Simulation summary

We ran PBE on half-Heusler TiIrSn and found that its mass density is 9.97 g cm⁻³, its energy above the convex hull of competing phases is 11 meV atom⁻¹, its cohesion energy is 5.82 eV per atom and its electronic density of states at the Fermi level N(E_F) is 1.83 per eV per atom.

We ran r2SCAN+rVV10 on F8 Lu1 Na1 Pd2 (I422) and found that its ΔE_f is -2.68 eV per atom.

When Pt1 S2 Zr1 (P3m1) is calculated with r2SCAN, the mass density is 7.46 g cm⁻³, the cohesion energy is 5.42 eV per atom and the electronic density of states at the Fermi level N(E_F) is 0.048 per eV per atom.

When B4 Ce1 Co6 Hf1 (P6/mmm) (without spin polarization) is calculated with r2SCAN, the ΔE_f is -0.40 eV per atom.

We ran r2SCAN+rVV10 on NaOH·2H2O (I4mm) and found that its mean atomic volume is 7.7 A^3/atom.

When N2 Ta1 U1 (Pnma) is calculated with r2SCAN, the maximum local moment m_max is 1.42 μB, the saturation magnetisation μ_0M_s is 0.00 T, the absolute value of the spin polarization at E_F is 0.0 % and the energy of the lowest non-ferromagnetic order relative to the ferromagnetic state is -5 meV per magnetic atom.

When As1 B1 Ta2 (P6_3/mmc) is calculated with PBE, the ΔE_f is -0.69 eV per atom.

We ran r2SCAN on Cs3As5O9 (P31m) and found that its mass density is 3.95 g cm⁻³, its energy above the convex hull of competing phases is -24 meV atom⁻¹ and its cohesion energy is 4.01 eV per atom.

When Ni3In2 (Pmma) is calculated with r2SCAN, the mass density is 8.95 g cm⁻³, the energy above the convex hull of competing phases is 65 meV atom⁻¹, the cohesion energy is 3.86 eV per atom and the electronic density of states at the Fermi level N(E_F) is 0.51 per eV per atom.

We ran HSE06 on Bi1 K2 Sc1 Te4 (P2/c) and found that its mean atomic volume is 34.9 A^3/atom.

We ran r2SCAN on Cr4 O9 Sr5 (Cmmm) and found that its calculated VBM–CBM gap is 0.78 eV.

We ran PBE on B1 K1 O1 S1 (Cmc2_1) and found that its calculated minimum direct band gap is 3.11 eV.

When B6 Co2 Mn1 Ta1 (Amm2) is calculated with r2SCAN, the bulk modulus is 259 GPa.

When Cu4 Fe1 La1 Ni8 (I4/mcm) is calculated with r2SCAN, the maximum local moment m_max is 2.87 μB, the saturation magnetisation μ_0M_s is 0.44 T, the absolute value of the spin polarization at E_F is 49 % and the energy of the lowest non-ferromagnetic order relative to the ferromagnetic state is 8 meV per magnetic atom.

When V6SnSi (Pm-3) is calculated with PBE, the mean atomic volume is 14.1 A^3/atom.

We ran r2SCAN+U on Fe1 Mg1 Mo2 O8 (C2/m) and found that its calculated minimum direct band gap is 2.06 eV.

We ran PBE on Be1 Ir1 La1 Pt1 Si1 (P4/nmm) and found that its ΔE_f is -0.94 eV per atom.

When Co1 F6 Li2 (P4_2/mnm) is calculated with r2SCAN+U, the maximum local moment m_max is 0.89 μB, the saturation magnetisation μ_0M_s is 0.00 T and the energy of the lowest non-ferromagnetic order relative to the ferromagnetic state is -1 meV per magnetic atom.

We ran r2SCAN+rVV10 on Cu3 Li1 S2 (Ibam) and found that its magnetization M is 0.00 μB/atom.

We ran r2SCAN+U on LiV2O4 (P21) and found that its mean atomic volume is 10.4 A^3/atom. Measurements on LiV2O4 (Fd-3m) find a volume of 10.00 Å³/atom (295 K, diffraction).

We ran PBEsol on Sc8 Te1 Zr1 (Cmc2_1) and found that its magnetization M is 0.00 μB/atom.

When Bi2S11 (Pmn21) (no spin) is calculated with r2SCAN, the mass density is 2.74 g cm⁻³ and the cohesion energy is 2.95 eV per atom.

We ran PBEsol, quasi-harmonic to first order on Ag2 Hg1 Pd3 Te2 (Pmma) and found that its direction-averaged linear CTE at 300 K from PBEsol is 15.1 ×10⁻⁶ K⁻¹, its mean linear CTE (300–1000 K, PBEsol) is 15.4 ×10⁻⁶ K⁻¹ and its thermodynamic Gruneisen parameter γ_th from PBEsol at T = 300 K is 2.48.

When TaOs6Ir3 (P21/m) (ion: Ir, by: vacancy) is calculated with the learned potential PET-MAD (on structures that it relaxed and DFT didn't), the vacancy-mediated Ir migration barrier (MLIP) is 2.97 eV.

When F2 O1 P1 (P-1) is calculated with a learned potential, which relaxed it where DFT didn't, the equilibrium volume predicted by a machine-learned interatomic potential is 15.02 A^3/atom, the ML-potential formation energy at its own relaxed geometry is -2.471 eV per atom and the MLIP hull distance at the MLIP-optimized geometry is 40 meV atom⁻¹.

We ran HSE06+D3 on Cl6 Cu1 K2 Ni1 (P2_1/c) and found that its maximum local moment m_max is 1.66 μB and its saturation magnetisation μ_0M_s is 0.00 T.

We ran r2SCAN on Ru2 Si2 Sr1 (I4/mmm) and found that its bulk modulus is 78 GPa.

We ran r2SCAN on perovskite KVF3 (Pm-3m) and found that its mass density is 3.47 g cm⁻³, its energy above the convex hull of competing phases is -22 meV atom⁻¹ and its cohesion energy is 4.73 eV per atom.

We ran r2SCAN on Ni2 U1 (Fd-3m) and found that its mass density is 13.68 g cm⁻³, its cohesion energy is 5.13 eV per atom and its electronic density of states at the Fermi level N(E_F) is 0.738 per eV per atom. When Ni2 U1 (C14, P63/mmc) is measured, the density is 13.46 g/cm³.

When La6NiAl2 (Immm) is calculated with r2SCAN, the mass density is 5.71 g cm⁻³, the energy above the convex hull of competing phases is 65 meV atom⁻¹, the cohesion energy is 4.17 eV per atom and the electronic density of states at the Fermi level N(E_F) is 0.95 per eV per atom.

We ran r2SCAN on Ag3 K4 O4 (I4/mmm) and found that its ΔE_f is -0.78 eV per atom.

We ran r2SCAN on B2 Ba1 O4 (P2_12_12_1) and found that its mean atomic volume is 13.7 A^3/atom. In the lab, B2 Ba1 O4 (R3c) shows a volume of 13.84 Å³/atom (123 K, diffraction).